First-principles data

We ran GGA-PBE on the (10-10) surface of CrMnTe2 (space group P-3m1) (3.5 Å film) and found that its density of states within about 0.2 eV of the Fermi level is 0.657 states/eV per atom, its spin polarisation near the Fermi level is -7.57 % and its largest spin moment on one atom is 4.122 μB.
We ran GGA-PBEsol on CoCu (space group P63/mmc) and found that its bulk modulus is 198 GPa.
In experiments on InSbNi2O6 (R3), a = 5.216, c = 14.014 Å (ordered corundum derivative (Ni3TeO6 type), powder, hexagonal setting, quoted from earlier experiment). When InSbNi2O6 (space group R3) is calculated with GGA-PBE (remark: not the ground state), the lattice constant a is 5.289 Å and the lattice constant c is 14.17 Å.
When the (1 1 0) face of CuP2 (space group P2_1/c) (7.1 Å thick film) is calculated with r2SCAN+D3(BJ), the work function is 4.68 eV.
We ran HSE on a neutral Mo vacancy in a sheet of MoTe2 (36-atom cell) (remark: doubtful) and found that its calculated widest gap near the Fermi level is 0.501 eV.
We ran r2SCAN+rVV10 on a two-dimensional structure of graphite (C) (space group P6_3/mmc) (1L) and found that its cleavage energy is 0.36 J/m².
We ran PET-OMat-S (machine-learned potential) on NiCo8Nb2Ta (space group Pmm2) and found that its bulk modulus is 208 GPa.
We ran PBE+D3(BJ) on WMoS3Te (space group Imm2) and found that its lattice constant a is 3.235 Å, its lattice constant b is 25.67 Å and its lattice constant c is 5.558 Å.
We ran GGA-PBE on WHfN2 (space group P-6m2) and found that its lattice constant a is 2.946 Å, its lattice constant c is 5.914 Å, its density is 14.58 g/cm³, its mean distance to the nearest neighbour is 2.209 Å and its shortest distance between two atoms is 2.162 Å.
We ran r2SCAN+rVV10 on Al12P10SbAs (space group Amm2) and found that its electron effective mass is 0.30 electron masses.
When the (11-20) face of YTlS2 (space group R-3m) (7.9 Å thick film) is calculated with WC, the electron affinity is 2.96 eV.
When the (1 1 0) face of AlMoTi2 (space group Fm-3m) (6.7 Å thick film) is calculated with GGA-PBE, the density of states within about 0.2 eV of the Fermi level is 1.103 states/eV per atom.
We ran GGA-PBE on the (110) surface of RuPtAuCu (space group Pmm2) (6.7 Å film) (remark: doubtful) and found that its magnetic moment is 0.18 μB per atom.
When a substitutional Sb impurity at the Mg site in cubic perovskite MgKF3 (1 of 7 replaced) is calculated with revPBE (remark: doubtful: it includes the strain energy of another functional's geometry), the substitution energy is 7.27 eV.
We ran GGA-PBE on a neutral Ge vacancy in SnMg2GeO6 (space group R3) (40 atoms per supercell, pure elements as reference) and found that its formation energy is 10.80 eV.
We ran GGA-PBEsol on the (10-11) face of Al3Cu2 (space group P-3m1) (8.8 Å thick film) (remark: doubtful: it includes the strain energy of another functional's geometry) and found that its surface energy is 1.19 J/m².
We ran HSE06@PBE on the (11-20) face of Cd2CaAs2 (space group P-3m1) (8.9 Å thick film) and found that its ionization energy is 4.56 eV.
When the (1 0 0) face of Al2CuAu (space group P2_1/m) (12.4 Å thick film) is calculated with DFT-LDA, the work function is 4.65 eV.
As measured, P3N5 (Imm2) has a = 2.613, b = 12.872, c = 4.4 Å (diffraction, on the paper's own axes) and a density of 3.65 g/cm³ (γ). When γ-P3N5 is calculated with r²SCAN, the lattice constant a is 2.611 Å, the lattice constant b is 12.90 Å, the lattice constant c is 4.420 Å, the density is 3.635 g/cm³, the mean distance to the nearest neighbour is 1.658 Å and the shortest distance between two atoms is 1.569 Å.
We ran DFT-LDA on the (11-20) face of AlSc2YN4 (space group R3m) (4.7 Å thick film) and found that its electron affinity is 2.67 eV.
When the (11-20) surface of B3BiAsSb (space group P3m1) (7.3 Å film) is calculated with GGA-PBEsol, the electron affinity is 4.50 eV.
We ran GGA-PBE on Sn2RuPdLa (space group I-4m2) and found that its formation energy is -0.51 eV per atom.
Experiment gives bulk Bi2Se2Te (alloy, R-3m) a band gap of 0.25 eV (ARPES at 10-80 K). When a two-dimensional structure of skippenite (Bi2Se2Te) (space group R-3m) (1L) is calculated with HSE06@PBE, the calculated smallest direct gap is 1.913 eV.
When the (001) surface of W2Mo3 (space group C2/m) (8.1 Å film) is calculated with EAM (force field), the surface energy is 2.99 J/m².
We ran GGA-PBE on a neutral Mg-on-Zn antisite (site 1 of 2) in Zn2MgO3 (space group P3m1) (biaxially strained by +0.75% in the (0001) plane ({111} in cubic notation), cell of 24 atoms) and found that its mean outward shift of the defect site's first shell of neighbours is -0.020 Å and its largest shift of a host atom is 0.036 Å.
Experimentally, SiO2 (P42/mnm) has a volume of 7.75 Å³/atom (diffraction). When stishovite (SiO2) is calculated with PBE+D4, the volume is 7.9 Å³ per atom.
We ran r2SCAN+D3(BJ) on a substitutional Cl impurity at the S site in Mo2SSe3 (space group P3m1) (1 of 4 replaced) and found that its lattice constant a is 3.279 Å, its lattice constant c is 12.82 Å, its mean distance from the doped site to its 3 nearest neighbours is 2.527 Å and its change in volume per atom is 0.636 %.
When Na8SeS3 (space group Pm-3m) is calculated with r²SCAN (remark: doubtful), the hole mass (harmonic mean over directions) is 1.027 m_e.
We ran GGA-PBE on ZrSiTe (space group P4/nmm) (remark: doubtful: it includes the strain energy of another functional's geometry) and found that its formation energy is -0.79 eV per atom.
We ran GGA-PBE on Ti2PBr (space group P-6m2) and found that its lattice constant a is 3.369 Å and its lattice constant c is 6.927 Å.
When WVSi (space group P-62m) is calculated with PET-OMat-S (machine-learned potential), the shear modulus (Hill average) is 94.38 GPa, the Young's modulus (Hill average) is 247.2 GPa, the elastic constant C11 is 361.0 GPa, the elastic constant C12 is 171.8 GPa, the elastic constant C13 is 144.1 GPa and the elastic constant C33 is 312.8 GPa.
When the (11-20) surface of Sn2AsI (space group R-3m) (4.2 Å film) is calculated with DFT-LDA, the calculated smallest direct gap is 1.088 eV.